Simulation summary

Task: estimate the GFN1-xTB (tight binding) result for GeSi5N8 (space group Pm) ((010) biaxial strain, ε = -1.5%).
Answer: cell volume per atom 11.3 Å^3/atom

Q: What does SevenNet-0 (machine-learned potential) give for Sn2PbSi5 (space group Pm) ((001) biaxial strain, ε = +2.4%)?
A: The cell volume per atom is 26.9 Å^3/atom.

Task: estimate the WC result for K2AuAlI6 (space group P4/mmm) (at 6 GPa).
Answer: cell volume per atom 32.1 Å^3/atom

Task: estimate the PBE+D3(BJ) result for Mo2S3Te (space group P3m1).
Answer: cell volume per atom 18.7 Å^3/atom

Q: What does GGA-PBE give for Ni5Zn4Ga (space group P4/m) (uniaxial strain ε = -2.4% along [001])?
A: The cell volume per atom is 12.1 Å^3/atom.

Task: estimate the GGA-PBE result for Sc2InN3 (space group P-3m1).
Answer: cell volume per atom 12.0 Å^3/atom

Task: estimate the PET-OMAD-S (machine-learned potential) result for Pt2Bi (space group P4/nmm) ((100) biaxial strain, ε = -1%).
Answer: cell volume per atom 19.2 Å^3/atom

Q: What does GGA-PBEsol give for Ge9Si2C5 (space group Pm) (at 12 GPa)?
A: The cell volume per atom is 13.3 Å^3/atom.

Task: estimate the GGA-PBEsol result for CeTe (space group Fm-3m) ((001) biaxial strain, ε = -0.75%).
Answer: cell volume per atom 29.8 Å^3/atom
Measurements on unstrained CeTe (Fm-3m) find a volume of 31.95 Å³/atom (diffraction).

Q: What does PET-OMAD-S (machine-learned potential) give for TaMo2B6 (space group P6/mmm)?
A: The cell volume per atom is 8.8 Å^3/atom.

Task: estimate the rev-vdW-DF2 result for Ge8S3Se3Te2 (space group Pm).
Answer: cell volume per atom 23.8 Å^3/atom

Q: What does rigid-ion Morse (force field) give for GeSi2O6 (space group C222)?
A: The cell volume per atom is 14.9 Å^3/atom.